Calculated properties

Ne [Im-3m] by HSE06+D3 (remark: doubtful: two programs disagree under rVV10) => hole effective mass mh* harmonically averaged over directions 4.824 m_e
sodium manganese tin oxide Na2MnSnO4 [P2/m], antiferromagnetic order between adjacent (010) planes by DFT-r2SCAN => highest spin moment of any atom 4.507 Bohr magnetons, total energy relative to the ferromagnetically initialized calculation -9.76 meV per Mn atom
W2CrSe4Te2 [P3m1] by evGW@r2SCAN => computed band gap Eg 0.75 eV
brannerite-type ZnV2O6 [C2/m], -3% biaxial strain in the (010) plane by DFT-r2SCAN => volume 10.5 Å^3/atom; vs experimental value: unstrained ZnV2O6 (C2): volume = 11.07 Å³/atom (diffraction)
intermetallic Ni2Zn [Immm] by DFT-PBEsol => volume 11.1 Å^3/atom
zirconium nitride Zr4N3 [Cmmm], +2.4% biaxial strain in (001), no Poisson relaxation by PET-OMAD-S (machine-learned potential) => E(ε) − E(0) 21.74 meV per atom, mean biaxial stress (tension positive) 10.15 GPa
cesium tin telluride CsSnTe2 [I4/mcm] by DFT-r2SCAN => D_calc 5.139 g cm⁻³, mean nearest-neighbour (NN) spacing 3.164 Å, unit-cell parameter a 9.281 Å, lattice parameter c 7.606 Å, ⟨d⟩ from the Cs site to its 10 NNs 3.903 Å
NbSi2O6 [P-31m] by TPSS (remark: doubtful: it includes the strain energy of another functional's geometry) => ΔEf -2.58 eV atom⁻¹
barium strontium silver oxide BaSr2Ag3O6 [C2/m] by DFT-PBEsol => density of states N(E) averaged over approximately EF ± 0.4 eV 0.170 states/eV per atom, Voigt–Reuss–Hill shear modulus 51.61 GPa, VRH Young's modulus 132.4 GPa, polycrystalline Poisson's ratio ν (Hill average) 0.283, isotropic aggregate VP 5.045 km s⁻¹, isotropic aggregate VS 2.775 km s⁻¹
intermetallic Ti5Co4Ag [P4/mmm] by DFT-PBEsol => density of states N(E) averaged over approximately EF ± 0.2 eV 1.171 states/eV per atom, spin polarization near the Fermi level 12.10 %, highest spin moment of any atom 0.598 Bohr magnetons
potassium lithium nickel fluoride K2LiNiF6 [Fm-3m] by PBE+U => highest spin moment of any atom 2.320 Bohr magnetons
InAl5P2Sb4 [Cm] by PET-MAD-S 1.6 (machine-learned potential) (remark: without LO-TO splitting) => top zone-centre optical mode 391 cm⁻¹
C6H4F8N2O6 [P-1], -1% uniaxial strain along [100] by r2SCAN+D3(BJ) => computed minimum direct band gap 4.936 eV
magnesium cadmium zinc sulfide MgCd2Zn3S6 [P3m1], under biaxial strain of +1% in the (11-20) plane by TM => computed minimum direct band gap 1.506 eV
Ni2CuAl [P4/mmm] by DFT-PBEsol => ΔEf -0.42 eV atom⁻¹; vs experimental value: Ni2CuAl (alloy, Pm-3m): formation enthalpy = -155.6 kJ/mol (high-temperature direct reaction calorimetry)
strontium lead hydride Sr2PbH8 [C2/m], constrained to the Sr2SnH8 lattice by evGW0@r2SCAN => computed band gap Eg 3.02 eV
intermetallic YbMnIn5 [P4/mmm] by DFT-r2SCAN => ΔEf -0.32 eV atom⁻¹
intermetallic LaRuZn [P-62m] by optB88-vdW (remark: doubtful: it includes the strain energy of another functional's geometry) => ΔEf -0.31 eV atom⁻¹
Ba2SrTi3O9 [Pm] by SCAN => electron effective mass m* 0.71 m_e
BaIr2In5 [Immm] by DFT-r2SCAN => unit-cell parameter a 4.423 Å, lattice parameter b 7.848 Å, lattice parameter c 11.25 Å, D_calc 9.317 g cm⁻³, mean nearest-neighbour (NN) spacing 2.773 Å
NaAg2AlCl6 [R3], +0.8% biaxial strain in the (10-10) plane by PET-MAD-S 1.6 (machine-learned potential) => volume 22.7 Å^3/atom
CsCl-type NiMn by DFT (LDA) => density of states N(E) averaged over approximately EF ± 0.2 eV 1.057 states/eV per atom, mean Fermi velocity ⟨vF⟩ 3.005 10⁵ m/s, spin polarization near the Fermi level -28.92 %, highest spin moment of any atom 3.140 Bohr magnetons
cesium potassium sulfide CsK3S2 [I-42d] by PBE0 (remark: doubtful: it includes the strain energy of another functional's geometry) => energy relative to the P-4m2 ordering -3.953 meV per atom
cesium sodium zirconium selenide Cs2Na2ZrSe4 [C222] by DFT-HSE06 => volume 38.7 Å^3/atom